DFT results

Calculations on CaLaIr in P3m1 (on the lattice of SrLaIr) with TPSS yield a density of states within about 0.2 eV of the Fermi level of 0.519 states/eV per atom and a mean Fermi velocity of 3.128 10⁵ m/s.

With HSE06, we obtain for MgLaNi₂Sb₂ in P-3m1 (on the lattice of MgLaNi2As2) a density of states within about 0.2 eV of the Fermi level of 0.355 states/eV per atom.

Calculations on Sc₄Ir₃ in R-3m with LDA yield a density of states within about 0.2 eV of the Fermi level of 0.579 states/eV per atom.

With LDA, we obtain for NiB in Pnma a density of states within about 0.2 eV of the Fermi level of 0.390 states/eV per atom and an energy relative to the Cmcm structure of 4.74 meV/atom.

With MS1, we obtain for CuSn₂ in I4/mcm a density of states within about 0.2 eV of the Fermi level of 0.390 states/eV per atom.

With WC, we obtain for BaGa2 in I41/amd a density of states within about 0.2 eV of the Fermi level of 1.132 states/eV per atom.

With HSEsol, we obtain for SrRh₂B₂N in I4/mmm (at 2.5 GPa) a density of states within about 0.2 eV of the Fermi level of 0.135 states/eV per atom.

Calculations on CaAuLi in Imm2 with rVV10 yield a density of states within about 0.2 eV of the Fermi level of 0.478 states/eV per atom.

Calculations on YPdAuAg in I-4m2 with HSE06 yield a density of states within about 0.2 eV of the Fermi level of 0.405 states/eV per atom and a mean Fermi velocity of 5.709 10⁵ m/s.

Calculations on HfAgSi in P-6m2 with LDA yield a density of states within about 0.2 eV of the Fermi level of 0.514 states/eV per atom and a mean Fermi velocity of 2.971 10⁵ m/s.

Calculations on D019 Fe₃Ga with HISS yield a density of states within about 0.2 eV of the Fermi level of 0.390 states/eV per atom, a spin polarisation near the Fermi level of -30.24 % and a largest spin moment on one atom of 3.131 μB. As measured, Fe3Ga (Fm-3m) has an ordered moment of 1.7 μB (for Fe).

Calculations on Ga₂AlBSb₄ in P3m1 with HSE06 yield a density of states within about 0.2 eV of the Fermi level of 0.023 states/eV per atom.

With PBEsol, we obtain for ε1-Cu3Ge in Pmmn (+1% biaxial strain in the (010) plane) a density of states within about 0.2 eV of the Fermi level of 0.281 states/eV per atom, an energy relative to the unstrained cell of 1.289 meV/atom and a mean in-plane stress, positive in tension of 1.704 GPa.

Calculations on CoRuAg in I4mm with WC yield a density of states within about 0.2 eV of the Fermi level of 1.284 states/eV per atom, a mean Fermi velocity of 2.579 10⁵ m/s, a spin polarisation near the Fermi level of -5.42 % and a largest spin moment on one atom of 0.797 μB.

With TASK, we obtain for CaPdAgGa in R3m (on the lattice of CaPdCuGa) a density of states within about 0.2 eV of the Fermi level of 0.420 states/eV per atom and a mean Fermi velocity of 7.994 10⁵ m/s.

Calculations on CrFe₂Pd₂ in I4/mmm (at 1.5 GPa) with PBEsol+SOC (remark: doubtful: the result may owe much to the strain of another method's geometry) yield a density of states within about 0.2 eV of the Fermi level of 1.034 states/eV per atom and a largest spin moment on one atom of 2.526 μB.